First-principles data

r²SCAN+rVV10 predicts that LiYTeS [R3m] has a shear modulus of 20 GPa and a Young's modulus of 52 GPa.
r²SCAN gives C-type lutetium disilicate a shear modulus of 70 GPa and a Young's modulus of 184 GPa. Measurements on Lu2Si2O7 (C2/m) find a Young's modulus of 178 GPa.
r²SCAN+U+rVV10 gives scacchite (manganous chloride) [R-3m] a shear modulus of 13 GPa and a Young's modulus of 34 GPa.
r²SCAN predicts that CuZr<sub>2</sub>N<sub>3</sub> [Immm] has a shear modulus of 87 GPa and a Young's modulus of 225 GPa.
r²SCAN gives B3NO6 [P1] a shear modulus of 9 GPa and a Young's modulus of 22 GPa.
r²SCAN predicts that Sr<sub>4</sub>Be<sub>3</sub>Si<sub>20</sub> [Pm-3n] has a shear modulus of 53 GPa and a Young's modulus of 130 GPa.
r²SCAN predicts that BiGaO<sub>3</sub> [R3c] has a shear modulus of 39 GPa and a Young's modulus of 106 GPa.
r²SCAN predicts that Th<sub>2</sub>BeSi [R3m] has a shear modulus of 36 GPa and a Young's modulus of 91 GPa.